Calculations on NiCo2As2O8 in P21/c, No. 14 with PBE+U yield a lattice constant a of 6.054 Å, a lattice constant b of 4.961 Å, a lattice constant c of 10.59 Å and a β of the conventional cell of 91.60 °.
When Ni2P2O7 (P21/c) is measured, a = 4.475, c = 5.212 Å (diffraction, on the paper's own axes). When unstrained Ni2P2O7 (β, C2/m) is measured, the density is 4.1698 g/cm³ (single crystal, 853 K, X-ray density, high-temperature Weissenberg X-ray). Calculations on sigma-Ni2P2O7 in P21/c (-1% biaxial strain in the (001) plane) with PBEsol (remark: not the ground state) yield a lattice constant a of 4.405 Å, a lattice constant b of 9.723 Å, a lattice constant c of 5.234 Å, a density of 4.349 g/cm³, a mean distance to the nearest neighbour of 1.618 Å and a shortest distance from O to its first shell of neighbours of 1.533 Å.
With PBEsol, we obtain for Bi2Pt8Te in P4/mmm, No. 123 (at 1.5 GPa) a lattice constant a of 3.960 Å, a lattice constant c of 12.57 Å, a density of 17.74 g/cm³, a mean distance to the nearest neighbour of 2.772 Å, a shortest distance from Te to its first shell of neighbours of 2.729 Å and a longest distance from Te to its first shell of neighbours of 2.729 Å.
With PBEsol, we obtain for Zn3La2Sb4 in P-43m, No. 215 (at 1 GPa) a lattice constant a of 6.779 Å, a density of 5.123 g/cm³, a mean distance to the nearest neighbour of 2.907 Å and a mean distance from the La site to its 4 nearest neighbours of 2.935 Å.